[PBEsol] tetragonal ZrSc2MgO [P4/mmm]: average volume per atom = 17 Å³/atom
[r2SCAN] Sn3Si2 [R3m]: average volume per atom = 29 Å³/atom
[AM05] tetragonal AlNa2H5 [P4/mmm]: average volume per atom = 12 Å³/atom
[BEEF-vdW] CaMgSb [I4/mmm], -3% uniaxial strain along [001]: average volume per atom = 27 Å³/atom
[PBEsol] Cs2ReF2I4 [I4/mmm]: average volume per atom = 38 Å³/atom
[SevenNet-0 (machine-learned potential)] monoclinic CuCa2F8 [C2/m]: average volume per atom = 13 Å³/atom
[PBEsol] monoclinic Cd2Si2PAs3 [C2], P1 order with 67% unlike pairs: average volume per atom = 23 Å³/atom
[r²SCAN+D3(BJ)] orthorhombic BS [Fmm2]: average volume per atom = 14 Å³/atom
[HSE06] tetragonal Na4SeO5 [I4]: average volume per atom = 12 Å³/atom
[PET-OMat-S (machine-learned potential)] rhombohedral Ga3In4P3As4 [R3m], at 6 GPa: average volume per atom = 24 Å³/atom
[r2SCAN] cubic Li3N [Pm-3m]: average volume per atom = 14 Å³/atom [measured: Li3N (P6/mmm): volume 11.36 Å³/atom (diffraction)]
[SevenNet-l3i5+D3(BJ) (machine-learned potential)] Li2O [Pnma], -3% biaxial strain in the (100) plane: average volume per atom = 7 Å³/atom [measured: unstrained Li2O (Fm-3m): volume 8.22 Å³/atom (diffraction)]
[rigid-ion Morse (force field)] LN-type TiZnO3: average volume per atom = 10 Å³/atom
[PET-MAD-S 1.6+D3(BJ) (machine-learned potential)] hexagonal SnCa6Sr6Si5 [P-6], -1.5% biaxial strain in the (0001) plane: average volume per atom = 30 Å³/atom
[PBEsol] Ta3Nb4Co6 [R-3m]: average volume per atom = 14 Å³/atom
[GAM] orthorhombic In2NaBr3 [Immm]: average volume per atom = 37 Å³/atom
[PET-OMat-S (machine-learned potential)] La2SbSe [Fd-3m]: average volume per atom = 32 Å³/atom
[r2SCAN] MoP2 [Cmc21]: average volume per atom = 15 Å³/atom
[PBEsol] cubic AlRhMnNb [F-43m]: average volume per atom = 14 Å³/atom
[rVV10] tetragonal CSe2 [P4_2/mnm], at 4 GPa: average volume per atom = 23 Å³/atom
[EAM (force field)] CuCo2Al3 [I4/mmm]: average volume per atom = 13 Å³/atom
[r2SCAN] NbSi2C3 [P3m1], at 6 GPa: average volume per atom = 11 Å³/atom
[PBEsol] orthorhombic MoFeO4 [Cmcm]: average volume per atom = 13 Å³/atom
[PBEsol] rosiaite-type MnSb2O6: average volume per atom = 12 Å³/atom [measured: volume 12.16 Å³/atom (298 K, diffraction)]